Calculated properties

GGA-PBE predicts that chromatite (CaCrO4) has a mean atomic volume of 14 Å3/atom. Experimentally, it has a volume of 13.89 Å³/atom (diffraction).

r²SCAN+D3(BJ) predicts that BiSbSe2Te (R3m) (+1.2% biaxial strain in the (0001) plane) has a theoretical band gap Eg of 0.5 eV. Experimentally, unstrained BiSbSe2Te (tetradymite solid solution, R-3m) has a band gap of 0.3 eV (77 K, scanning tunneling spectroscopy).

LDA (VWN) gives Ru6AgNi (P-6m2) a density of states N(E) averaged over approximately EF ± 0.2 eV of 1.517 states/eV per atom.

HSE06@PBE gives β-Si3N4 (at 5 GPa) a theoretical band gap Eg of 5.9 eV. Experiment gives Si3N4 (amorphous) at ambient pressure a band gap of 5.0 eV (stoichiometric).

GGA-PBEsol gives Cs2PbSnCl6 (P4/m) (-2% uniaxial strain along [110]) a c-axis length of 5.651 angstrom, a density ρ of 4.027 g/cc, an average nearest-neighbor distance ⟨dNN⟩ of 2.920 angstrom, a shortest center-to-vertex distance in the Cl coordination polyhedron of 2.736 angstrom, a maximum distance from Cl to its first-shell neighbors of 2.840 angstrom and a mean transverse normal strain of 0.370 %.

GGA-PBEsol gives HfNb2TiO8 (Pmm2) a density ρ of 7.257 g/cc, an average nearest-neighbor distance ⟨dNN⟩ of 1.999 angstrom, a lattice parameter along the a axis of 3.492 angstrom, a b lattice parameter of 3.502 angstrom, a c-axis length of 10.10 angstrom and an average Nb-site bond length (4 nearest neighbors) of 1.999 angstrom.

HSE predicts that ordered Ba0.5Sr0.5RuO3 (Imm2) (-2% biaxial strain in the (001) plane) has a maximum site-projected spin moment of 1.078 μ_B.

GGA-PBEsol gives Cr2O3 (R-3c) (-0.75% uniaxial strain along [0001]) a lattice parameter along the a axis of 4.863 angstrom, a c-axis length of 13.63 angstrom, a density ρ of 5.424 g/cc, an average nearest-neighbor distance ⟨dNN⟩ of 1.939 angstrom, a shortest center-to-vertex distance in the Cr coordination polyhedron of 1.939 angstrom and a maximum distance from Cr to its first-shell neighbors of 1.998 angstrom. As measured, unstrained Cr2O3 (R-3c) has a density of 5.21 g/cm³ (specific gravity). As measured, unstrained Cr2O3 (corundum, R-3c) has a = 4.958 Å (298 K).

PBE+D3(BJ) predicts that NiPS3 (C2/m) (+0.5% biaxial strain in the (001) plane) has a maximum distance from Ni to its first-shell neighbors of 2.415 angstrom and an ε⊥ (normal to the (001) plane) of -0.221 %.

GGA-PBEsol predicts that LiMn2O3 (C2/c) (+1% biaxial strain in the (100) plane) (remark: not the ground state) has a lattice parameter along the a axis of 5.293 angstrom, a b lattice parameter of 8.612 angstrom, a c-axis length of 9.886 angstrom, a density ρ of 4.883 g/cc, an average nearest-neighbor distance ⟨dNN⟩ of 2.002 angstrom and a shortest center-to-vertex distance in the Li coordination polyhedron of 2.109 angstrom.

GGA-PBEsol gives Pb2InNbO6 (Amm2) a lattice parameter along the a axis of 8.085 angstrom, a b lattice parameter of 5.905 angstrom, a c-axis length of 6.010 angstrom, a density ρ of 8.312 g/cc and an average nearest-neighbor distance ⟨dNN⟩ of 2.032 angstrom.

PW91 predicts that AgSnF6 (P-1) (remark: doubtful: it includes the strain energy of another functional's geometry) has a heat of formation of -1.9 eV/atom.

PET-OMat-S (machine-learned potential) gives NbSiC2 (P-4m2) (Pm order with 67% unlike pairs) a configurational energy (R3m ordering taken as zero) of 74.41 meV per atom.

GGA-PBEsol gives Ru2NiGe2Si (P3m1) a density of states N(E) averaged over approximately EF ± 0.2 eV of 0.967 states/eV per atom.

optB88-vdW gives W3MoS6Se2 (P3m1) (+1.5% uniaxial strain along [11-20]) a hole conductivity effective mass (directional harmonic mean) of 0.782 m₀, an E_strain of 2.642 meV per atom and a tension-positive uniaxial stress of 2.925 GPa.

GGA-PBEsol gives K2ZnC2O6 (R-3m) an εs of 9.

r²SCAN gives Sn4S5Se3 (R3m) (-0.75% uniaxial strain along [1-100]) a hole conductivity effective mass (directional harmonic mean) of 0.709 m₀, an E_strain of 0.349 meV per atom and a tension-positive uniaxial stress of -0.552 GPa.

GGA-PBEsol gives SnGeSi4 (Imm2) (+1% biaxial strain in the (001) plane) a theoretical band gap Eg of 0.2 eV.

PET-OMat-S (machine-learned potential) predicts that Sr2IrPdO6 (I4/m) has a mean atomic volume of 13 Å3/atom.

GGA-PBE gives L10 AuAg (P4/mmm) (-1.5% uniaxial strain along [100]) a c-axis length of 4.245 angstrom, a density ρ of 14.24 g/cc, an average nearest-neighbor distance ⟨dNN⟩ of 2.866 angstrom, a shortest center-to-vertex distance in the Au coordination polyhedron of 2.866 angstrom, a maximum distance from Au to its first-shell neighbors of 2.948 angstrom and a mean transverse normal strain of 0.634 %.

PBEsol+D3 gives a 2D slab of CdI2 an average in-plane Young's modulus of the sheet of 30.29 N/m.

PET-OMat-S (machine-learned potential) predicts that Ga2AlBAs4 (Pm) has a mean atomic volume of 21 Å3/atom.

GGA-PBE predicts that La4Zr3O12 (R-3) has a conduction-band effective mass of 1.71 m₀.

PBE0 gives ordered AlP0.25As0.75 (Pmm2) (remark: doubtful: it includes the strain energy of another functional's geometry) a configurational energy (I-42m ordering taken as zero) of 0.799 meV per atom.

rVV10 gives ordered In0.5Al0.5P (P-4m2) (on the lattice of GaAlP2) a bulk modulus K of 113 GPa.

SevenNet-l3i5 (machine-learned potential) gives ordered In0.5Ga0.5AlO3 (R3) a heat of formation of -2.3 eV/atom.

PET-MAD-S 1.6 (machine-learned potential) gives HfZr3CN3 (R3m) (+2.4% biaxial strain in the (0001) plane, other dimensions held) an E_strain of 21.13 meV per atom and an average in-plane stress (tensile positive) of 11.13 GPa.

PET-OMAD-S (machine-learned potential) gives ordered In0.25Ga0.75P0.25Sb0.75 (R3m) a bulk modulus K of 52 GPa.

GGA-PBE gives IrCo (Pm) a net spin moment of 0.9 Bohr magnetons per atom.

LDA predicts that Sn4SeTe7 (P3m1) has a mean atomic volume of 30 Å3/atom.

r²SCAN gives Cr2TlO5 (Pmn21) a net spin moment of 0.0 Bohr magnetons per atom.

GGA-PBE gives Ni a bulk modulus K of 199 GPa. As measured, it has a bulk modulus of 187.6 GPa (0 K).